First-principles data

When ZnO (P63mc) is measured, the electron mass is 0.3 m_e. According to DFT (r2SCAN), zinc-blende ZnO has a conduction-band effective mass of 0.18 m₀. Measurements on PbS (Fm-3m) find an electron mass of 0.1 m_e. At the DFT (LDA) level, galena (PbS) shows a conduction-band effective mass of 0.14 m₀. At the DFT-PBE level, SnGe2O6 (C222) (same cell size and shape as SnSi2O6) shows a conduction-band effective mass of 0.42 m₀. According to DFT (r2SCAN), GeHf2O6 (C222) (+2% biaxial strain in the (100) plane) has a conduction-band effective mass of 0.65 m₀. According to DFT (r2SCAN), InGa2AlO6 (Cm) (+2% uniaxial strain along [010]) has a conduction-band effective mass of 0.28 m₀. According to PBE+D3(BJ), t-Se (uniaxially strained by +2% along [11-20]) (remark: doubtful: it relaxed to a cell whose proportions differ from the given one's by over 8%) has a conduction-band effective mass of 0.11 m₀. According to DFT (LDA), BaBiO2Cl (Cmcm) (+1% biaxial strain parallel to (001)) has a conduction-band effective mass of 0.85 m₀. At the DFT (r2SCAN) level, a freestanding sheet of HgCl2 shows a conduction-band effective mass of 0.66 m₀. According to DFT-PBEsol, Pb2ZrTiO6 (I4mm) (+1% biaxial strain in the (001) plane) (remark: doubtful) has a conduction-band effective mass of 0.84 m₀. According to GFN1-xTB (tight binding), Ge3Si11 (Imm2) (uniaxially strained by +1.5% along [100]) has a conduction-band effective mass of 0.38 m₀. According to optB88-vdW, Hf3SSe5 (R3) (+1% biaxial strain parallel to (0001)) has a conduction-band effective mass of 0.55 m₀. At the DFT-PBE level, Ge2STe (Cm) (+1% biaxial strain parallel to (001)) shows a conduction-band effective mass of 0.20 m₀. According to DFT-PBE, BaNCTeCl (P21/m) (-1.2% biaxial strain in the (100) plane) has a conduction-band effective mass of 1.61 m₀. According to PBE+D3(BJ), Cd2SnZnO4 (Pm) (-2.4% biaxial strain in the (001) plane) (remark: doubtful: the gap is so narrow that the bands may be inverted) has a conduction-band effective mass of 0.42 m₀. At the r2SCAN+D3(BJ) level, AlB3N4 (Imm2) shows a conduction-band effective mass of 0.70 m₀. At the DFT (r2SCAN) level, InI (Cmcm) (-0.8% uniaxial strain along [010]) shows a conduction-band effective mass of 0.25 m₀.